{"compound": "orthorhombic Sr₂Au₃Ge₅", "space_group": "Ibam", "method": "PBEsol, Reuss's bound at 300 K", "PBEsol Reuss bulk modulus KR at 300 K [GPa]": 70.9}
{"compound": "tetragonal Nd₂BiN", "space_group": "P4/nmm", "method": "PBEsol, Reuss's bound at 300 K", "PBEsol Reuss bulk modulus KR at 300 K [GPa]": 63}
{"compound": "NbFeSb half-Heusler", "method": "PBEsol, Reuss's bound at 300 K", "PBEsol Reuss bulk modulus KR at 300 K [GPa]": 178}
{"compound": "2H-AlP", "method": "PBEsol, Reuss's bound at 300 K", "PBEsol Reuss bulk modulus KR at 300 K [GPa]": 85, "measured": "AlP (F-43m): bulk modulus = 95 GPa"}
{"compound": "tetragonal Tb₂Pd₂In", "space_group": "P4/mbm", "method": "PBEsol, Reuss's bound at 300 K", "PBEsol Reuss bulk modulus KR at 300 K [GPa]": 91.2}
{"compound": "cubic CuSe", "space_group": "F4̄3m", "method": "PBEsol, Reuss's bound at 300 K", "PBEsol Reuss bulk modulus KR at 300 K [GPa]": 79.1}
{"compound": "zinc-blende RuC", "method": "PBEsol, Reuss's bound at 300 K", "PBEsol Reuss bulk modulus KR at 300 K [GPa]": 277}
{"compound": "Sm2ThAlC", "space_group": "P42/mmc", "method": "PBEsol, Reuss's bound at 300 K", "PBEsol Reuss bulk modulus KR at 300 K [GPa]": 79}
{"compound": "tetragonal LaTc₂P₂", "space_group": "I4/mmm", "method": "PBEsol, Reuss's bound at 300 K", "PBEsol Reuss bulk modulus KR at 300 K [GPa]": 109}
{"compound": "orthorhombic Yb₂Hg", "space_group": "Pnma", "method": "PBEsol, Reuss's bound at 300 K", "PBEsol Reuss bulk modulus KR at 300 K [GPa]": 31.8}
{"compound": "rock-salt YbSe", "method": "PBEsol, Reuss's bound at 300 K", "PBEsol Reuss bulk modulus KR at 300 K [GPa]": 56.2, "measured": "bulk modulus = 61 GPa (298 K)"}
{"compound": "NaZnSb", "space_group": "P4/nmm", "method": "PBEsol, Reuss's bound at 300 K", "PBEsol Reuss bulk modulus KR at 300 K [GPa]": 30}
{"compound": "MoAl12", "space_group": "Im-3", "method": "PBEsol, Reuss's bound at 300 K", "PBEsol Reuss bulk modulus KR at 300 K [GPa]": 90.4}
{"compound": "tetragonal Nd₂SbTe", "space_group": "P4/mmm", "method": "PBEsol, Reuss's bound at 300 K", "PBEsol Reuss bulk modulus KR at 300 K [GPa]": 62}
{"compound": "hexagonal ReB₂", "space_group": "P6₃/mmc", "method": "PBEsol, Reuss's bound at 300 K", "PBEsol Reuss bulk modulus KR at 300 K [GPa]": 339, "measured": "bulk modulus = 360 GPa (hexagonal ReB2, synchrotron powder XRD in diamond anvil cell)"}
{"compound": "cubic PaScOs₂", "space_group": "Fm3̄m", "method": "PBEsol, Reuss's bound at 300 K", "PBEsol Reuss bulk modulus KR at 300 K [GPa]": 181}